Computed values

Formula  Space group  Case  Method  Remark  Result  lab value
Rh5Pd  P4/mmm  -  DFT (LDA)  -  density of states within about 0.2 eV of the Fermi level 1.477 states/eV per atom  -
ScNbRuFe  F-43m  -  DFT (r2SCAN)  -  density 8.068 g/cm³; mean distance to the nearest neighbour 2.701 Å; lattice constant a 6.237 Å; mean distance from the Nb site to its 8 nearest neighbours 2.701 Å  -
Al4NP3  P-4m2  on the lattice of Ga4NP3  ωB97X  -  calculated band gap 6.5 eV  -
Ba4PTe2I  I4/mmm  -  DFT (r2SCAN)  -  formation energy -1.9 eV/atom  -
GeSi5  I-4m2  -1% uniaxial strain along [110]  DFT (r2SCAN)  -  calculated smallest direct gap 0.760 eV  -
Cd6TeS4Se  Cm  -  DFT (r2SCAN)  -  volume 27 Å³/atom  -
B19 MoRh  -  +3% shear strain between [100] and [001]  DFT (r2SCAN)  -  lowest optical phonon at the zone centre (negative if imaginary) 105.6 cm⁻¹  -
In2Al4P5Sb  P3m1  -  DFT (PBEsol)  -  lowest optical phonon at the zone centre (negative if imaginary) 34.20 cm⁻¹; mean lattice thermal conductivity at 300 K 18.39 W/(m K); lattice thermal conductivity across the c axis at 300 K 23.39 W/(m K); mean lattice thermal conductivity at 300 K with a single isotope of each element 18.46 W/(m K)  -
RbCsI2O6  Pm  -  DFT (LDA)  -  calculated smallest direct gap 3.039 eV  -
ScSnTe3  P-31m  -  r2SCAN+D3(BJ)  -  formation energy -0.8 eV/atom  -
Ag2GeS3  Cc  +1% biaxial strain in the (010) plane  hybrid DFT (HSE06)  -  calculated band gap 1.5 eV  unstrained Ag2GeS3 (Cmc21): band gap = 1.98 eV (optical absorption edge)
Al7P2As5  R3m  -  PET-OMAD-S (machine-learned potential)  -  formation energy -0.5 eV/atom  -
InGa2P3  I-4m2  at 8 GPa  GFN1-xTB (tight binding)  without LO-TO splitting  highest zone-center phonon 400 cm-1  -
Mg3HgTe4  P-43m  -  SG4  -  volume 34 Å³/atom  -
Ba3SnS4  Pmm2  -  DFT (r2SCAN)  -  lattice constant a 4.441 Å; lattice constant b 12.39 Å; lattice constant c 4.566 Å; density 4.356 g/cm³; mean distance to the nearest neighbour 2.991 Å; shortest distance from Sn to its first shell of neighbours 2.684 Å  -
A15 V3Ir  -  -  PBEsol+DMFT  -  largest lasting moment of a d shell in the paramagnet 0.153 μB; largest instantaneous moment of a d shell 1.851 μB; mass enhancement of the quasiparticles 1.229  -
HfTa2CN2  Immm  -  DFT (r2SCAN)  -  resistivity at 300 K 26 μΩ cm  -
Ag3TaSSe3  R3m  -  DFT (PBEsol)  -  lowest optical phonon at the zone centre (negative if imaginary) 42.29 cm⁻¹; mean electronic relative permittivity 5.612; long-wavelength refractive index (mean over directions) 2.369; birefringence (extraordinary less ordinary index) 0.029  -
CuAgGaAlO4  I-4  -  PBEsol+U  -  density of states within about 0.4 eV of the Fermi level 0.456 states/eV per atom  -
Y2MnRu3Si4  C222  -  r2SCAN+rVV10  -  density of states within about 0.4 eV of the Fermi level 0.491 states/eV per atom; spin polarisation near the Fermi level -9.06 %; largest spin moment on one atom 3.053 μB; energy of mixing from YMn2Si2 and YRu2Si2 in the I4/mmm structure 9.512 meV/atom  -
Sc2InAl2N5  R3m  -  EV93  -  hole mass (harmonic mean over directions) 0.649 m_e  -
InAl2  I4/mmm  -  DFT (r2SCAN)  -  density 4.844 g/cm³; mean distance to the nearest neighbour 2.871 Å; lattice constant a 3.027 Å; lattice constant c 12.63 Å; mean distance from the Al site to its 12 nearest neighbours 2.978 Å  -
BaIrF6  R-3m  -  DFT (PBEsol)  -  formation energy -2.4 eV/atom  -
LuPd2Ag  P4/mmm  on the lattice of ScPd2Ag  HISS  -  calculated band gap 0.0 eV  -
LiTiRhGe  F-43m  -  MS1  -  volume 14 Å³/atom  -
WTiS2Se2  P-6m2  on the lattice of WNbS2Se2  HSE06+D3(BJ)  without LO-TO splitting  highest zone-center phonon 443 cm-1  -
MnNi7  Fm-3m  -  DFT (PBEsol)  -  volume 11 Å³/atom  -
ScInN2  P4/nmm  -  MACE-MPA-0+D3(BJ) (machine-learned potential)  -  elastic constant C44 117.3 GPa; Poisson's ratio (Hill average) 0.244; longitudinal speed of sound in a polycrystal 7.109 km/s; transverse speed of sound in a polycrystal 4.135 km/s; elastic Debye temperature 597.3 K  -
Ge3Pb6C  R3m  -  rev-vdW-DF2  -  density of states within about 0.2 eV of the Fermi level 0.256 states/eV per atom  -
zinc-blende MgSe  -  -  PBEsol+D4  -  static dielectric constant 7  -
PdAu2Zn2  R-3m  at 1.5 GPa  DFT (r2SCAN)  -  volume 15 Å³/atom  -
AgCdSbO4  I-4  -  DFT (PBEsol)  -  calculated band gap 0.0 eV  -